Computed values

InScAsI (P-6m2)
functional: LDA
E<sub>form</sub>: -0.73 eV/atom

Bi (P4/nmm)
functional: PBEsol
volume: 33.4 Å³/atom
expt.: Bi (R-3m): volume 34.99 Å³/atom (4 K, diffraction)

AlPO<sub>4</sub> (I-4)
functional: PBEsol
lattice parameter along the a axis: 5.051 Å
length of lattice vector c: 7.417 Å
crystal density: 2.141 g/cm³
expt.: AlPO4 (phase not stated): density 2618 kg/m³ (single crystal)

Pb2ZrSnO6 (P4/mmm)
functional: LDA
volume: 13.5 Å³/atom